We ran SevenNet-l3i5 (machine-learned potential) on NdTeSe2O (space group P4/nmm, no. 129) and found that its shear modulus (Hill average) is 21.39 GPa, its Young's modulus (Hill average) is 57.22 GPa, its elastic constant C11 is 106.4 GPa, its elastic constant C12 is 59.37 GPa, its elastic constant C13 is 31.76 GPa and its elastic constant C33 is 81.91 GPa.
We ran MACE-MPA-0 (machine-learned potential) on LiTiNO (space group P-6m2) and found that its shear modulus (Hill average) is 49.30 GPa, its Young's modulus (Hill average) is 134.1 GPa, its elastic constant C11 is 209.2 GPa, its elastic constant C12 is 188.9 GPa, its elastic constant C13 is 71.00 GPa and its elastic constant C33 is 353.4 GPa.
We ran BLYP on Ga3AgAs2Te2 (space group P-4m2, no. 115) and found that its shear modulus (Hill average) is 20.86 GPa, its Young's modulus (Hill average) is 53.20 GPa, its elastic constant C11 is 69.11 GPa, its elastic constant C12 is 19.01 GPa, its elastic constant C13 is 28.70 GPa and its elastic constant C33 is 64.06 GPa.
We ran DFT (PBEsol) on PbSnGe4S2Te4 (space group Cm, no. 8) and found that its shear modulus (Hill average) is 27.78 GPa, its Young's modulus (Hill average) is 68.66 GPa, its highest zone-centre vibration of the computed cell is 205.4 cm⁻¹, its energy of mixing from SnGe2STe2 and PbGe2STe2 in the P3m1 structure is -0.842 meV/atom, its Poisson's ratio (Hill average) is 0.236 and its longitudinal speed of sound in a polycrystal is 3.548 km/s.
When AlGaNAs (space group P-4m2, no. 115) is calculated with PET-OMat-S (machine-learned potential), the shear modulus (Hill average) is 51.18 GPa, the Young's modulus (Hill average) is 130.7 GPa, the elastic constant C11 is 184.2 GPa, the elastic constant C12 is 34.08 GPa, the elastic constant C13 is 74.91 GPa and the elastic constant C33 is 141.9 GPa.
When Cd4Zn2STe5 (space group P3m1) is calculated with DFT (PBEsol), the shear modulus (Hill average) is 14.34 GPa, the Young's modulus (Hill average) is 38.86 GPa, the elastic constant C11 is 62.81 GPa, the elastic constant C12 is 35.74 GPa and the elastic constant C13 is 31.07 GPa.
When CaGeSe2 (space group Pm, no. 6) is calculated with MACE-MPA-0 (machine-learned potential), the shear modulus (Hill average) is 18.91 GPa, the Young's modulus (Hill average) is 48.86 GPa, the Poisson's ratio (Hill average) is 0.292, the longitudinal speed of sound in a polycrystal is 3.837 km/s, the transverse speed of sound in a polycrystal is 2.081 km/s and the elastic Debye temperature is 234.2 K.
When GaRh6Mo (space group P4/mmm, no. 123) is calculated with PET-OMAD-S (machine-learned potential), the shear modulus (Hill average) is 133.5 GPa, the Young's modulus (Hill average) is 340.1 GPa, the elastic constant C11 is 450.0 GPa, the elastic constant C12 is 112.3 GPa, the elastic constant C13 is 187.2 GPa and the elastic constant C33 is 385.9 GPa.
When AlGa2B6 (space group R-3m) is calculated with PET-MAD-S 1.6 (machine-learned potential), the shear modulus (Hill average) is 99.17 GPa, the Young's modulus (Hill average) is 247.0 GPa, the highest zone-centre vibration of the computed cell is 895.9 cm⁻¹, the energy of mixing from AlB2 and GaB2 in the P6/mmm structure is 31.30 meV/atom and the Poisson's ratio (Hill average) is 0.245.
We ran SevenNet-0 (machine-learned potential) on CaSrBaB2O6 (space group Cm, no. 8) and found that its shear modulus (Hill average) is 34.89 GPa, its Young's modulus (Hill average) is 90.88 GPa, its highest zone-centre vibration of the computed cell is 1200 cm⁻¹, its Poisson's ratio (Hill average) is 0.302, its longitudinal speed of sound in a polycrystal is 5.399 km/s and its transverse speed of sound in a polycrystal is 2.874 km/s.
We ran PET-OMAD-S (machine-learned potential) on PtBaTe (space group P6_3/mmc, no. 194) and found that its shear modulus (Hill average) is 27.40 GPa, its Young's modulus (Hill average) is 71.84 GPa, its elastic constant C11 is 129.8 GPa, its elastic constant C12 is 76.85 GPa, its elastic constant C13 is 34.60 GPa and its elastic constant C33 is 68.99 GPa.
We ran PET-OMAD-S (machine-learned potential) on Zn2Hg2SSeTe2 (space group Cmm2) and found that its shear modulus (Hill average) is 16.51 GPa, its Young's modulus (Hill average) is 44.70 GPa, its Poisson's ratio (Hill average) is 0.354, its longitudinal speed of sound in a polycrystal is 3.268 km/s, its transverse speed of sound in a polycrystal is 1.554 km/s and its elastic Debye temperature is 172.9 K.
When ordered Hf0.25Zr0.75P (space group Pm-3m, no. 221) is calculated with PET-OMAD-S (machine-learned potential), the shear modulus (Hill average) is 61.34 GPa, the Young's modulus (Hill average) is 161.0 GPa, the elastic constant C11 is 342.1 GPa, the elastic constant C12 is 43.68 GPa, the elastic constant C44 is 30.49 GPa and the Poisson's ratio (Hill average) is 0.312.
When Au2V (space group I4/mmm, no. 139) is calculated with PET-OMat-S (machine-learned potential) (remark: not the ground state), the shear modulus (Hill average) is 38.53 GPa, the Young's modulus (Hill average) is 104.9 GPa, the elastic constant C11 is 141.6 GPa, the elastic constant C12 is 134.2 GPa, the elastic constant C13 is 95.01 GPa and the elastic constant C33 is 209.7 GPa.
We ran PET-OMat-S (machine-learned potential) on Ga2Fe (space group Fm-3m, no. 225) (remark: not the ground state) and found that its shear modulus (Hill average) is 12.57 GPa, its Young's modulus (Hill average) is 35.17 GPa, its highest zone-centre vibration of the computed cell is 241.7 cm⁻¹, its Poisson's ratio (Hill average) is 0.399, its longitudinal speed of sound in a polycrystal is 3.301 km/s and its transverse speed of sound in a polycrystal is 1.355 km/s.
When MoNb2HfO6 (space group R3, no. 146) is calculated with PET-OMat-S (machine-learned potential) (remark: doubtful: it relaxed to a cell whose proportions differ from the given one's by over 8%), the shear modulus (Hill average) is 24.56 GPa, the Young's modulus (Hill average) is 70.42 GPa, the elastic constant C11 is 190.6 GPa, the elastic constant C12 is 159.5 GPa, the elastic constant C13 is 174.2 GPa and the elastic constant C33 is 208.5 GPa.
We ran DFT (PBEsol) on NiBa3O4 (space group I4/mmm, no. 139) and found that its shear modulus (Hill average) is 37.60 GPa, its Young's modulus (Hill average) is 99.39 GPa, its elastic constant C11 is 203.3 GPa, its elastic constant C12 is 110.7 GPa and its elastic constant C13 is 39.23 GPa.
When CuNiTa (space group P-6m2, no. 187) is calculated with EAM (force field), the shear modulus (Hill average) is 53.87 GPa, the Young's modulus (Hill average) is 143.9 GPa, the elastic constant C11 is 208.2 GPa, the elastic constant C12 is 100.4 GPa, the elastic constant C13 is 98.69 GPa and the elastic constant C33 is 319.9 GPa.
We ran GFN1-xTB (tight binding) on Mo3SSe5 (space group P3m1, no. 156) (remark: doubtful: it relaxed to a cell whose proportions differ from the given one's by over 8%) and found that its shear modulus (Hill average) is 16.52 GPa, its Young's modulus (Hill average) is 42.76 GPa, its elastic constant C11 is 67.66 GPa, its elastic constant C12 is 11.38 GPa, its elastic constant C13 is 19.31 GPa and its elastic constant C33 is 78.39 GPa.
When ordered AlP0.75As0.25 (space group I-42m, no. 121) is calculated with GFN1-xTB (tight binding), the shear modulus (Hill average) is 36.04 GPa, the Young's modulus (Hill average) is 92.16 GPa, the elastic constant C11 is 101.0 GPa, the elastic constant C12 is 53.56 GPa, the elastic constant C13 is 53.60 GPa and the elastic constant C33 is 100.6 GPa.
We ran SevenNet-l3i5 (machine-learned potential) on InCoIrTi (space group F-43m, no. 216) and found that its shear modulus (Hill average) is 5.50 GPa, its Young's modulus (Hill average) is 16.31 GPa, its elastic constant C11 is 174.7 GPa, its elastic constant C12 is 168.6 GPa, its elastic constant C44 is 8.13 GPa and its Poisson's ratio (Hill average) is 0.484.
We ran DFT (r2SCAN) on C40 CrSi2 (space group P6_222, no. 180) and found that its shear modulus (Hill average) is 176.5 GPa, its Young's modulus (Hill average) is 417.5 GPa, its elastic constant C11 is 454.4 GPa, its elastic constant C12 is 74.44 GPa and its elastic constant C13 is 115.2 GPa. Experiment gives CrSi2 (P6222) a shear modulus of 153.3 GPa (single crystal), a Young's modulus of 354.6 GPa, a C11 of 372.2 GPa (single crystal), a C12 of 45.3 GPa (single crystal) and a C13 of 82.6 GPa (single crystal).
We ran PET-OMAD-S (machine-learned potential) on Ca2Ba2As2O (space group I4/mmm, no. 139) and found that its shear modulus (Hill average) is 29.11 GPa, its Young's modulus (Hill average) is 72.14 GPa, its elastic constant C11 is 95.48 GPa, its elastic constant C12 is 35.02 GPa, its elastic constant C13 is 19.65 GPa and its elastic constant C33 is 79.81 GPa.
We ran PET-OMAD-S (machine-learned potential) on KTlRb2H4 (space group Cmmm, no. 65) and found that its shear modulus (Hill average) is 10.13 GPa, its Young's modulus (Hill average) is 24.98 GPa, its Poisson's ratio (Hill average) is 0.233, its longitudinal speed of sound in a polycrystal is 2.747 km/s, its transverse speed of sound in a polycrystal is 1.620 km/s and its elastic Debye temperature is 189.3 K.